Simulation summary

## rhombohedral In6ReO12 (R-3), neutral H interstitial defect, 38-atom cell, from the pure elements
DFT-LDA results
remark: doubtful: it includes the strain energy of another functional's geometry
formation energy E_f: -0.17 eV

## Zr2FePtSb2 (I-42d), Ru substituting for Fe, 1 in 4
RS-DDH results
computed largest energy gap near the Fermi level: 1.330 eV
computed ε(lowest unoccupied) − ε(highest occupied): 1.330 eV

## AgSbO3 (C2/m), As substituting for Sb, 1 in 6
PET-OMAD-S (machine-learned potential) results
ΔE_sub: 0.90 eV

## tetragonal ZrNbGa (P4/nmm)
OFR2 results
remark: doubtful: it includes the strain energy of another functional's geometry
E_f: -0.47 eV atom⁻¹

## MnNi6Zn (P4/mmm), Cu substituting for Zn, 1 in 4
GGA-PBEsol results
cell length a: 4.970 Å
c: 3.488 Å
avg. dopant–NN distance (12 neighbors): 2.473 Å
change in cell volume per atom: -0.268 %

## tetragonal RbCu4Se3 (P4/mmm), Au at the Cu position, 1 in 16
r²SCAN results
ΔE_sub: 0.60 eV

## monoclinic Sr2NbN3(001) surface (C2/c), 12.5 Å film
GGA-PBEsol results
specific surface energy: 0.92 J m-2

## hexagonal LaNiGa (P6_3/mmc), neutral vacant Ga site, 24-atom cell
r²SCAN results
DOS near E_F (about ±0.4 eV): 0.896 states/eV per atom

## cubic CaLaAuZn (F-43m), Cu at the Au position, 1 in 8
r²SCAN results
cell length a: 7.382 Å
avg. dopant–NN distance (8 neighbors): 3.182 Å
change in cell volume per atom: -0.452 %

## chalcopyrite silver gallium selenide
r²SCAN results
cell length a: 6.014 Å
c: 11.00 Å
lab value: a = 5.973, c = 10.88 Å (chalcopyrite)

## triclinic copper antimony disulfide (P-1), Ni at the Cu position (2-fold site), 1 in 8
DFT-LDA results
computed ε(lowest unoccupied) − ε(highest occupied): 0.000 eV

## MgScNi4 (F-43m), neutral Sc-on-Mg antisite, 24-atom cell
MS1 results
DOS near E_F (about ±0.4 eV): 0.749 states/eV per atom

## monoclinic LaTaN2O(010) surface (P2_1/m), 3.9 Å film
r²SCAN+D3(BJ)-ATM results
electron affinity: 1.39 eV

## Mg3Nb6O11 (P-3m1)
MS-PBEl results
computed largest energy gap near the Fermi level: 0.388 eV
computed ε(lowest unoccupied) − ε(highest occupied): 0.388 eV

## tetragonal rutile tin dioxide(101) surface, 8.0 Å film
GGA-PBEsol results
specific surface energy: 1.59 J m-2

## monoclinic Cu4Ga3AlO8 (P2/m), neutral vacant Ga site (site 1 of 3), 32-atom cell, from the pure elements
GGA-PBEsol results
formation energy E_f: 6.72 eV

## tetragonal ScPd4As2(001) surface (P4_2/mnm), 6.0 Å film
HSE results
remark: doubtful: it includes the strain energy of another functional's geometry
specific surface energy: 1.15 J m-2

## rhombohedral BaNiSe2O8 (R-3), P at the O position (3-fold site), 1 in 32
r²SCAN+rVV10 results
computed largest energy gap near the Fermi level: 1.507 eV
computed ε(lowest unoccupied) − ε(highest occupied): 1.507 eV

## monoclinic RhSnTe (P2_1/c)
HSE results
computed lowest direct band-gap energy E_dir: 0.666 eV
reciprocal of the direction-averaged inverse hole effective mass: 0.230 mₑ

## cubic CoAlSi (F-43m), neutral Co on the Al site, 24-atom cell
r²SCAN results
DOS near E_F (about ±0.4 eV): 0.562 states/eV per atom

## orthorhombic Rb2PdO2 (Immm), F at the O position, 1 in 14
r²SCAN+D3(BJ)-ATM results
computed largest energy gap near the Fermi level: 1.162 eV
computed ε(lowest unoccupied) − ε(highest occupied): 1.162 eV

## hexagonal FeCo6P4 (P-6m2), neutral vacant Co site (4-fold site), 33-atom cell, from the pure elements
MACE-MPA-0 (machine-learned potential) results
remark: not the ground state
formation energy E_f: 0.99 eV

## monoclinic AlNb2C (Cm)
PET-OMAD-S (machine-learned potential) results
Voigt–Reuss–Hill shear modulus: 103.8 GPa
Young's modulus (Voigt–Reuss–Hill average): 256.8 GPa
Poisson's ratio (Hill): 0.236
isotropic aggregate V_P: 6.800 km/s
transverse wave speed c_T in a polycrystalline solid: 3.995 km/s
Debye temperature Θ_D from the average sound velocity: 542.6 K
lab value: AlNb2C (211 MAX phase, P63/mmc): longitudinal speed of sound = 7165 m/s, or 7.165 km/s; AlNb2C (P63/mmc): shear modulus = 117 GPa, Young's modulus = 294 GPa (polycrystal), Poisson's ratio = 0.21 (polycrystal, ultrasonic speeds of sound), transverse speed of sound = 4.31 km/s (by ultrasonic pulse echo, on a polycrystal), Debye temperature = 540 K (polycrystal, calorimetric, low-temperature heat capacity)

## monoclinic InGaS2Se (Cm)
r²SCAN results
E_f: -0.74 eV atom⁻¹

## tetragonal Cs3MnH5 (I4/mcm), neutral H self-interstitial, 36-atom cell, from the pure elements
mBEEF results
remark: doubtful: it includes the strain energy of another functional's geometry
formation energy E_f: 0.29 eV

## TiPd2Zn3 (P4mm), neutral Ti vacancy, 24-atom cell, from the pure elements
MACE-MPA-0 (machine-learned potential) results
formation energy E_f: 1.22 eV

## orthorhombic Si3C (Cmcm), neutral vacant C site, 32-atom cell, C-rich
DFT-LDA results
remark: doubtful: it includes the strain energy of another functional's geometry
formation energy E_f: 0.65 eV

## tetragonal Mo2IrCo (P4/mmm)
DFT-LDA results
remark: doubtful: it includes the strain energy of another functional's geometry
E_f: -0.14 eV atom⁻¹

## tetragonal In2GaN3 (P-4m2), Sn at the In position (site 3 of 3), 1 in 16
DFT-LDA results
computed ε(lowest unoccupied) − ε(highest occupied): 0.000 eV

## orthorhombic La3Ir (Pnma)
GGA-PBEsol results
DOS near E_F (about ±0.4 eV): 1.159 states/eV per atom

## tetragonal Hf4Rh3Zn(100) surface (I4/mmm), 6.9 Å film
r²SCAN results
remark: doubtful: the cells may differ in a second way, such as a distortion that only some of them made, so their differences needn't come from the stated change
work function φ: 4.17 eV

## cubic rubidium hydride (Pm-3m), neutral vacant H site, 32-atom cell
r²SCAN results
total magnetic moment per cell: 1 μB
max. atomic spin moment m_s: 0.014 μB